Simulation summary

PBEsol gives monoclinic Mg<sub>2</sub>LaYNi<sub>4</sub>Ga<sub>4</sub> (space group C2/m, No. 12) a formation enthalpy of -0.5 eV/atom.

GW (G0W0@r2SCAN) predicts that tetragonal Al<sub>4</sub>NP<sub>3</sub> (space group P-4m2, No. 115) (using the Ga<sub>4</sub>NP<sub>3</sub> cell parameters) has a theoretical minimum vertical band gap of 2.046 eV.

r2SCAN predicts that rhombohedral Sr<sub>2</sub>ScBiO<sub>6</sub> (space group R-3, No. 148) has a volume per atom of 14 Å^3/atom.

r2SCAN gives triclinic In<sub>4</sub>GaAlP<sub>2</sub>As<sub>4</sub> (space group P1, No. 1) a m<sub>e</sub>* of 0.07 m0.

HISS predicts that tetragonal Nb<sub>5</sub>Mo<sub>3</sub> (space group P4/mmm, No. 123) (biaxial ε<sub>∥</sub> = -2%, (100) plane) has a density of states N(E) averaged over approximately E<sub>F</sub> ± 0.2 eV of 0.671 states/eV per atom, a strain energy E<sub>s</sub> of 16.89 meV per atom and an avg. in-plane stress (+ = tension) of -8.361 GPa.

SCAN gives hexagonal Ta<sub>4</sub>AlC<sub>2</sub>As (space group P-6m2, No. 187) a theoretical band-gap energy of 0.0 eV.

PBEsol predicts that orthorhombic Cu<sub>2</sub>HgTiSe<sub>2</sub>Te<sub>2</sub> (space group Fmm2, No. 42) has a Θ<sub>D</sub> (elastic) of 145.1 K.

r2SCAN predicts that trigonal Al<sub>3</sub>P<sub>2</sub>As (space group P3m1, No. 156) (under 3 GPa) (remark: without LO-TO splitting) has a highest-frequency Γ mode without LO–TO splitting of 461 cm-1.

HSE06 predicts that tetragonal Rh<sub>5</sub>Ni (space group P4/mmm, No. 123) has a density of states N(E) averaged over approximately E<sub>F</sub> ± 0.2 eV of 0.842 states/eV per atom.

WC gives orthorhombic MgPbAsP (space group I2<sub>1</sub>2<sub>1</sub>2<sub>1</sub>, No. 24) (remark: doubtful: it includes the strain energy of another functional's geometry) a formation enthalpy of -0.1 eV/atom.

r2SCAN gives monoclinic CaAuO<sub>2</sub> (space group C2/m, No. 12) a volume per atom of 14 Å^3/atom.

r2SCAN+D3(BJ) gives monoclinic LuBrI<sub>2</sub> (space group P2<sub>1</sub>/m, No. 11) (+1.5% (010) biaxial strain, out-of-plane dimension fixed) a lowest optical phonon frequency at Γ (imaginary shown as negative) of 26.73 cm-1.

r2SCAN gives ScCo3B2 (space group P6/mmm) (+1% uniaxial strain along [11-20]) a volume per atom of 10 Å^3/atom. Experimentally, unstrained ScCo3B2 (P6/mmm) has a volume of 10.23 Å³/atom (diffraction).

HSE06 gives tetragonal Ca<sub>4</sub>Cu<sub>4</sub>SbAs<sub>3</sub> (space group I4mm, No. 107) (under 20 GPa) a theoretical band-gap energy of 0.0 eV.

PBEsol predicts that monoclinic Ni<sub>5</sub>PtCu<sub>4</sub>Ga<sub>2</sub> (space group C2/m, No. 12) has a formation enthalpy of -0.2 eV/atom.

CHGNet 0.3.0 (machine-learned potential) gives trigonal niobium subcarbide (Nb<sub>2</sub>C) (space group P-3m1, No. 164) a lowest optical phonon frequency at Γ (imaginary shown as negative) of 68.03 cm-1.